Ag2CdGeTe3S in P1, ordered, space group P1, 50% unlike pairs; DFT (PBEsol); energy relative to the P1 ordering with 67% unlike pairs 6.135 meV per atom
CoNiMn2 in P-6m2; DFT (PBEsol); C44 133.3 GPa; Poisson's ratio ν_H in the Hill approximation 0.298; isotropic aggregate V_P 7.132 km s⁻¹; polycrystalline transverse sound velocity 3.826 km s⁻¹; Debye characteristic temperature from elastic data 587.4 K
Ru7Co in Fm-3m, +1.6% biaxial strain in the (001) plane, other dimensions held; HSE12; DOS within ~0.2 eV of E_F 0.755 states/eV per atom; E_strain 16.12 meV per atom; avg. in-plane stress (+ = tension) 11.97 GPa
FeIr2Ga3 in P4/mmm; r2SCAN meta-GGA; volume per atom 13.1 Å^3/atom
AgTlMnTe2 in F222, at p = 1.5 GPa; DFT (PBEsol); largest local magnetic moment (spin contribution) 3.857 μB
TiSn2S6 in P-31m; r2SCAN meta-GGA (remark: doubtful: it includes the strain energy of another functional's geometry); E_f -0.78 eV per atom
HfSnO4 in P-4m2, at p = 3 GPa; DFT (PBEsol); orientationally averaged effective hole mass (harmonic average) 1.573 mₑ
body-centered cubic Sn, at p = 1.5 GPa; GFN1-xTB (tight binding); volume per atom 19.5 Å^3/atom [measured: Sn (I41/amd) at ambient pressure: volume 27.06 Å³/atom (298 K, diffraction)]
B31 RhGe; r2SCAN meta-GGA; DOS within ~0.2 eV of E_F 0.454 states/eV per atom
Sr2BiSbO6 in R-3; MS2; calculated minimum direct energy gap 3.099 eV
Ir3RuO8 in Immm, +3% [100] uniaxial strain; r2SCAN meta-GGA (remark: doubtful); E_strain 15.26 meV per atom
Mg2Hg3Zn2Te7 in R3m; TASK; calculated minimum direct energy gap 0.907 eV